YScN2 (C2/m), -0.8% uniaxial strain along [100] by SevenNet-0 (machine-learned potential) => volume 13.2 A^3/atom
rhombohedral ordered Mg0.5Zn0.5O (No. 160) by HSE06@PBE => calculated minimum direct band gap 3.459 eV [experiment: Mg0.5Zn0.5O (alloy, P63mc): band gap = 4.5 eV (film)]
trigonal ordered Ga0.5Al0.5As (No. 156), -1.6% biaxial strain in the (0001) plane by PBE+D3(BJ) => volume 22.3 A^3/atom
rhombohedral NaNbO3 (No. 160) by DFT (PBE) (remark: doubtful: it includes the strain energy of another functional's geometry) => relative energy E_rel (reference: Pm-3m structure) -9.36 meV per atom
WMoS4 (P-6m2), +3% uniaxial strain along [11-20] by rev-vdW-DF2 => a 3.176 Å, length of lattice vector c 12.30 Å, calculated density 6.194 g/cc, average nearest-neighbor distance 2.404 Å, minimum first-shell coordination distance d_min of S 2.401 Å, largest S–ligand distance in the first coordination shell 2.432 Å
orthorhombic BiSbSeTe2 (No. 44) by DFT (r2SCAN) => a 4.285 Å, length of lattice vector b 6.291 Å, length of lattice vector c 23.16 Å, calculated density 7.075 g/cc, average nearest-neighbor distance 2.994 Å
rhombohedral TiMo2Si2C5 (No. 160), +4.5% uniaxial strain along [1-100] by SevenNet-0 (machine-learned potential) => volume 12.0 A^3/atom
2H-InAs, -1% biaxial strain in the (0001) plane by hybrid DFT (HSE06) => calculated bandgap energy 0.27 eV [experiment: InAs (wurtzite, P63mc): band gap = 0.44 eV (nanostructure, 300 K, polarized photocurrent spectroscopy)]
rhombohedral ordered Sc0.8Al0.2N (No. 166) by DFT (r2SCAN) => me* 0.29 m_0
Zn2Al5 (C2/m), +1.5% biaxial strain in the (001) plane by DFT (r2SCAN) => calculated bandgap energy 0.00 eV
monoclinic Li2AsPS6 (No. 8), +1% biaxial strain in the (100) plane by GW (G0W0 from PBE) => calculated minimum direct band gap 3.241 eV
orthorhombic CuSbS2 (No. 62), -0.5% uniaxial strain along [001] by GLLB-SC => calculated minimum direct band gap 1.956 eV [experiment: unstrained CuSbS2 (orthorhombic chalcostibite, Pnma): smallest direct gap = 1.41 eV (powder, UV-VIS-NIR diffuse reflectance)]
SrPbP (P-6m2) by DFT (PBEsol) => DOS within ~0.2 eV of EF 0.338 states/eV per atom, ⟨vF⟩ 6.561 10⁵ m/s
zinc-blende GaP (No. 216) by DFT (LDA) => calculated minimum direct band gap 1.752 eV [experiment: smallest direct gap = 2.78 eV (E0 end point of the alloy series)]
Hf3TiCN3 (P4mm), +2% biaxial strain in the (110) plane by WC => DOS within ~0.2 eV of EF 0.317 states/eV per atom
tetragonal ordered Cd0.5Hg0.5Te (No. 115), +2% uniaxial strain along [100] by Stillinger-Weber (force field) (remark: without LO-TO splitting) => highest-frequency Γ mode without LO–TO splitting 192 1/cm
Nb2W5 (C2/m), -0.5% biaxial strain in the (010) plane by DFT (PBEsol) => DOS within ~0.2 eV of EF 0.421 states/eV per atom, total energy per atom referenced to zero strain 1.300 meV per atom, avg. in-plane stress (+ = tension) -2.356 GPa
WSSe (P-6m2), +2% biaxial strain in the (0001) plane, other dimensions held by PBE+D3(BJ) => me* 0.42 m_0
monoclinic InCrBr3 (No. 14) by DFT (PBE) => calculated bandgap energy 0.31 eV
BaSr2Ti2SnO9 (P3m1), +3% biaxial strain in the (11-20) plane, other dimensions held by DFT (PBE) (remark: doubtful) => directionally averaged hole effective mass (harmonic mean) 1.321 m_0
Sn3PtS6Se2 (Cm) by GW (G0W0 from PBE) => calculated minimum direct band gap 1.271 eV
monoclinic MnFe2Ni (No. 12), +2% biaxial strain in the (001) plane by MEAM (force field) => total energy per atom referenced to zero strain 5.014 meV per atom, avg. in-plane stress (+ = tension) 3.174 GPa
RuAlN (P4/nmm) by DFT (PBE) => E_f 0.31 eV atom⁻¹
hexagonal NaCu2 (No. 191) by DFT (r2SCAN) => volume 14.9 A^3/atom
monoclinic NbMo2CrN4 (No. 10), +2.25% uniaxial strain along [100] by DFT (PBEsol) => DOS within ~0.2 eV of EF 0.513 states/eV per atom, spin polarization around the Fermi energy -6.45 %, largest on-site spin moment 0.527 μ_B, total energy per atom referenced to zero strain 6.432 meV per atom, uniaxial tensile stress (negative in compression) 9.706 GPa
orthorhombic MnNi (No. 38), +2% uniaxial strain along [010] by DFT (PBEsol) => largest Mn–ligand distance in the first coordination shell 2.558 Å, average strain perpendicular to the loading direction -0.487 %
tetragonal Mn6IrPtN2 (No. 123) by hybrid DFT (HSE06) (remark: doubtful) => magnetic moment 1.67 μB per atom
hexagonal SeMoO6 (No. 191), on the lattice of WMoO6 by DFT (PBEsol) (remark: doubtful) => DOS within ~0.4 eV of EF 0.352 states/eV per atom
rhombohedral Li3Fe3PdO8 (No. 166), -0.8% biaxial strain in the (0001) plane by DFT (PBEsol) => volume 9.7 A^3/atom
hexagonal TiAl (No. 187) by WC => DOS within ~0.2 eV of EF 1.259 states/eV per atom, ⟨vF⟩ 2.932 10⁵ m/s, largest on-site spin moment 0.000 μ_B
cubic Fe4Co3Pd (No. 229) by DFT (LDA) => a 5.648 Å, calculated density 9.337 g/cc, average nearest-neighbor distance 2.446 Å, minimum first-shell coordination distance d_min of Pd 2.446 Å, largest Pd–ligand distance in the first coordination shell 2.446 Å
cubic Ga4As3N (No. 215) by DFT (r2SCAN) (remark: doubtful) => DOS within ~0.2 eV of EF 0.046 states/eV per atom